Simulation summary

According to r2SCAN+rVV10, a (100) slab of monoclinic cesium magnesium tin phosphide (Cs₂Mg₃SnP₄) [Cm] (remark: may be polar) has a surface energy per unit area of 0.48 J/m^2.

According to an optimally tuned hybrid (PBE-based, with a spin-orbit correction), pyrochlore lutetium titanate has a calculated Eg,dir − Eg,fund (OT hybrid functional) of 0.02 eV.

At the r²SCAN level, a (112) slab of orthorhombic intermetallic ScNiZn [Pnma] (no spin) shows a surface energy per unit area of 1.55 J/m^2.

At the r²SCAN level, tetragonal intermetallic La₃Mg₃Ru₂ [P4/mmm] shows a bulk elastic modulus of 50 GPa.

According to r2SCAN+rVV10, monoclinic lanthanum yttrium telluride (La₄YTe₇) [C2/m] has a bulk elastic modulus of 49 GPa.

According to r²SCAN, MgNiIn [P63/mmc] has a volume of 16.8 Å³/atom.

According to r²SCAN, monoclinic In₂GeSe₄ [C2/m] has a volume of 25.4 Å³/atom.

According to r²SCAN, orthorhombic intermetallic Mg₆PtAg₅ [Cmmm] has an E_form of -0.33 eV/atom.

At the HSE level, cubic spinel cadmium chromite shows a calculated electronic band gap of 4.06 eV.

At the r²SCAN level, the (100) surface of Ca3GaO [Pm-3m] shows an adsorption energy of the undissociated NH₃ molecule with the r²SCAN meta-GGA of -0.61 eV.

At the the study of a defect (r2SCAN, against HSE06's band edges, with one trapped carrier's self-interaction removed) level, Ga at the Ge position (GaGe) in monoclinic Sn₃GeO₅ [P2₁] shows a ΔEf of the defect at midgap under optimal growth conditions for its formation of -0.16 eV.

At the HSE level, monoclinic rubidium molybdate shows a calculated electronic band gap of 6.00 eV.

According to r2SCAN+rVV10, a (011̄2) slab of shandite-type Co₃InSnS₂ (no spin) (remark: may be polar) has a surface energy per unit area of 1.42 J/m^2.

According to r²SCAN, SrMg [Pm-3m] has a magnetic moment per atom of 0.00 μB/atom.

At the HSE level, monoclinic Cu₂CdSnTe₃S [Cm] shows a hole Fermi surface complexity factor (HSE06) of 0.9, a HSE06 hole effective mass along the lightest direction of 0.30 mₑ, a HSE06 hole effective mass along the heaviest direction of 1.24 mₑ, a minimum same-k energy spacing between the topmost valence band and the next near the valence band maximum in HSE06 of 0.06 eV, an assured Nv*K* for holes (HSE06) of 0.9 and an assured hole density-of-states effective mass (HSE06) of 0.46 mₑ.

According to r²SCAN, orthorhombic thorium nickel silicide (Th₃Ni₄Si₄) [Immm] has a bulk elastic modulus of 140 GPa.

At the r²SCAN level, the (210) surface of A15 Mo3Al [Pm-3n] shows a work function φ of 4.41 eV.

At the LDA level, monoclinic intermetallic BaAu₂Zn₃ [C2/m] (compare: structure) shows a calculated LDA band gap of 0.00 eV.

According to r²SCAN, a (112) slab of tetragonal barium indium germanide (Ba₂In₇Ge) [P4̄m2] (remark: on (112), N next to Ba and In, H to Ba and Ge) has a r2SCAN activation energy for dissociation of adsorbed NH₃ of 1.59 eV, a DFT-r2SCAN reaction barrier for NH₃ dissociation starting from the free molecule and clean surface of 0.88 eV and a TS energy for NH₃ bond scission calculated with the r2SCAN meta-GGA of 0.878 eV.

Experimentally, NbB (Cmcm) has a volume of 11.39 Å³/atom (diffraction). At the r²SCAN level, cubic niobium monoboride [Fm3̄m] shows a volume of 12.2 Å³/atom.

At the r2SCAN+rVV10 level, the (001) surface of Sb4O(NO3)(PO4)3 [Cm] shows a surface energy per unit area of 0.34 J/m^2.

At the r2SCANh level, CaCu16Hg7Ge8S32 [Cm] (no spin) shows a ρ_calc of 5.28 g cm⁻³.

According to r2SCAN+rVV10, hexagonal lanthanum magnesium antimonide (LaMg₃Sb₃) [P6₃/mmc] has a magnetic moment per atom of 0.00 μB/atom.

At the r²SCAN level, a (110) slab of orthorhombic zirconium nitride (Zr₄N) [Cmce] shows a work function φ of 3.37 eV.